DFT results

1. KSnBi (P6₃mc): GGA-PBEsol (remark: without LO-TO splitting) top optical phonon 152 cm-1
2. lithium borocarbide (P6₃/mmc), -0.5% uniaxial strain along [1-100]: HSE06@PBE theoretical smallest direct gap 1.954 eV
3. calcium digermanide (I4/mmm): rev-vdW-DF2 density of states within about 0.2 eV of the Fermi level 0.506 states/eV per atom, mean Fermi velocity 5.718 10⁵ m/s
4. B1 strontium telluride: LDA volume 34.9 Å³/atom
5. zinc-blende boron arsenide, at 2.5 GPa: PBE+D3 volume 13.5 Å³/atom; vs measured: BAs (F-43m) at ambient pressure: volume 13.63 Å³/atom (diffraction)
6. beta-magnesium silicide, -0.75% uniaxial strain along [110]: PBEsol on HSE06 bands+SOC electron mobility at 300 K (mean over directions) 524.9 cm²/(V s), electron mobility at 300 K (along the stress) 463.8 cm²/(V s), electron mobility at 300 K (across the stress, on average) 555.4 cm²/(V s), hole mobility at 300 K (mean over directions) 185.6 cm²/(V s), hole mobility at 300 K (along the stress) 313.3 cm²/(V s); vs measured: unstrained Mg2Si (Fm-3m): electron mobility 400 cm²/(V s) (298 K); unstrained Mg2Si (antifluorite, Fm-3m): hole mobility 70 cm²/(V s) (298 K)
7. Al3P2Sb (I-4m2): GGA-PBEsol (remark: doubtful) hole mass (harmonic mean over directions) 0.271 m_e
8. TiAgGa₂ (P4/mmm): PET-OMAD-S (machine-learned potential) lowest optical phonon at the zone centre (negative if imaginary) 108.6 cm⁻¹